First-principles data

[LAK] NiPt₂RuSi₄ [Pm]: density of states N(E) averaged over approximately EF ± 0.2 eV = 0.330 states/eV per atom
[hybrid DFT (HSE06)] B₄N₃Sb [Amm2]: density of states N(E) averaged over approximately EF ± 0.2 eV = 0.123 states/eV per atom
[DFT-PBEsol] GaLiPtTi [F-43m]: total (electronic + ionic) dielectric constant = 28.3
[DFT (r2SCAN)] AgMg₄Pd₂Rh [R-3m], +2% biaxial strain parallel to (0001): a = 4.569 Å, c-axis lattice parameter = 21.71 Å, density = 6.610 g cm⁻³, mean nearest-neighbour (NN) spacing = 2.667 Å, distance from silver to the closest atom in its first coordination shell = 2.802 Å, longest Ag–X distance (X = first-shell neighbor) = 3.177 Å
[PET-OMat-S (machine-learned potential)] Si₂Sr₃Zn₄ [C2/m]: V/N = 24.8 Å³ per atom
[SevenNet-0 (machine-learned potential)] Pb₅Se₄Te [R3m] (remark: without LO-TO splitting): highest-frequency Γ mode without LO–TO splitting = 146 cm-1
[r²SCAN+rVV10] Ir₄NiPt [Pm]: magnetic moment = 0.37 μB/atom
[PBEsol+DMFT] SiSn₂Ti₃Zr₃ [P-62m]: largest lasting magnetic moment of any d shell in the paramagnetic regime = 0.138 μB, max. instantaneous d moment = 1.643 μB, m*/m_band = 1.117
[PET-OMat-S (machine-learned potential)] BaIn₈Ni₂Rh₄Sr [P2/m]: V/N = 22.2 Å³ per atom
[PET-OMat-S (machine-learned potential)] Ba₆SSe₄ [C2/m], -2% biaxial strain parallel to (100): strain energy per atom = 5.095 meV per atom, average in-plane stress (σxx + σyy)/2 (tensile > 0) = -1.046 GPa
[DFT-PBEsol] BiCuHf₂N₄ [Cmcm]: density = 11.26 g cm⁻³, mean nearest-neighbour (NN) spacing = 2.074 Å, a = 3.269 Å, cell parameter along the b axis = 10.89 Å, c-axis lattice parameter = 11.37 Å, average Bi-site bond length (2 nearest neighbors) = 2.299 Å
[hybrid DFT (HSE06)] ZrAgGe [I4/mmm] (remark: doubtful: it includes the strain energy of another functional's geometry): ΔHf = -0.54 eV/atom
[GFN1-xTB (tight binding)] Ga2AlAs3 [I-4m2], -1.2% biaxial strain in the (001) plane: strain energy per atom = 1.747 meV per atom, average in-plane stress (σxx + σyy)/2 (tensile > 0) = -1.028 GPa
[DFT (r2SCAN)] CeCoGeH [P4/nmm], -1.6% biaxial strain parallel to (110): a = 3.956 Å, c-axis lattice parameter = 7.307 Å, density = 7.920 g cm⁻³, mean nearest-neighbour (NN) spacing = 2.350 Å, distance from cobalt to the closest atom in its first coordination shell = 2.342 Å, longest Co–X distance (X = first-shell neighbor) = 2.342 Å; vs experimental value: unstrained CeCoGeH (P4/nmm): a = 4.04, c = 7.735 Å (diffraction)
[DFT-PBEsol] Pt₃Ti₂W [P3m1], 3 GPa: magnetic moment = 0.09 μB/atom
[r²SCAN+D3(BJ)] C12H8AgN5O3 [C2], at 3 GPa: calculated band-gap energy = 1.68 eV
[DFT (r2SCAN)] Co2SiGe [Cm], -0.8% uniaxial strain along [001]: V/N = 12.2 Å³ per atom
[r²SCAN+rVV10] CoMgMnPt [P-42m]: density of states N(E) averaged over approximately EF ± 0.4 eV = 0.624 states/eV per atom, near-EF spin polarization = -37.50 %, maximum local spin moment = 3.731 μB
[rVV10] Mn3FePd4 [P4/mmm] (remark: not the ground state): orbital moment of the most magnetic element = 0.012 μB, Voigt-Reuss-Hill Poisson ratio ν_VRH = 0.330, polycrystalline longitudinal elastic wave velocity vl = 4.852 km/s, transverse sound velocity vt of the polycrystalline aggregate = 2.445 km/s, ΘD (elastic) = 330.8 K
[MACE-MPA-0 (machine-learned potential)] orthorhombic ZnSiN2 [Pna21]: V/N = 10.6 Å³ per atom
[vdW-DF2] Co₆HfSn [P4/mmm]: magnetic moment = 0.68 μB/atom
[DFT (LDA)] D019 Co₃Mo, +1% biaxial (0001) strain at constant perpendicular cell length: density of states N(E) averaged over approximately EF ± 0.2 eV = 1.040 states/eV per atom, near-EF spin polarization = 0.07 %, maximum local spin moment = 0.091 μB
[HSE06+D3] ClRhTe [C2/m]: V/N = 23.3 Å³ per atom
[DFT-PBEsol] Ba₄CaO₅ [I4/m]: compression modulus = 78 GPa